Calculated properties

| compound | symmetry | system | method | remark | highest optical phonon frequency at Γ [cm⁻¹] | experimental value |
|---|---|---|---|---|---|---|
| Sn2GeSi | P3m1 | - | PET-MAD-S 1.6 (machine-learned potential) | without LO-TO splitting | 332 | - |
| Al2AsSb | R3m | - | GGA-PBE | without LO-TO splitting | 346 | - |
| HgBr2 | P42/nmc | biaxial ε∥ = -1%, (001) plane | PET-MAD-S 1.6+D3(BJ) (machine-learned potential) | without LO-TO splitting | 164 | - |
| Y3C2Br | P-3m1 | biaxial ε∥ = +1.5%, (0001) plane | DFT-LDA | without LO-TO splitting | 534 | - |
| In3Sn | Cmmm | -1.5% biaxial strain in the (010) plane | GGA-PBE | without LO-TO splitting | 109 | - |
| ZrTiO4 | C2/m | biaxial ε∥ = +1.5%, (010) plane | GGA-PBEsol | without LO-TO splitting | 814 | unstrained ZrTiO4 (zirconium titanate, Zr/Ti disordered, Pbcn): highest zone-centre phonon 790 cm⁻¹ (powder, Raman spectroscopy) |
| wurtzite GaN | P63mc | - | GGA-PBE | without LO-TO splitting | 659 | highest zone-centre phonon 692 cm⁻¹ (300 K, inelastic x-ray scattering) |
| FeCo2Ni | R-3m | - | PET-OMat-S (machine-learned potential) | without LO-TO splitting | 274 | - |
| ZrSi6C7 | I-4m2 | - | PET-OMat-S (machine-learned potential) | without LO-TO splitting | 868 | - |
| MgTaNbO6 | P-421m | under uniaxial strain of -2.4% in the [001] direction | GGA-PBEsol | without LO-TO splitting | 871 | - |
| MgSiN2 | R-3m | - | GGA-PBE | without LO-TO splitting | 753 | MgSiN2 (wurtzite-derived orthorhombic, Pna21): highest zone-centre phonon 1026 cm⁻¹ (powder, Raman) |
| ScInN2 | P4/mmm | - | LAK | without LO-TO splitting | 521 | - |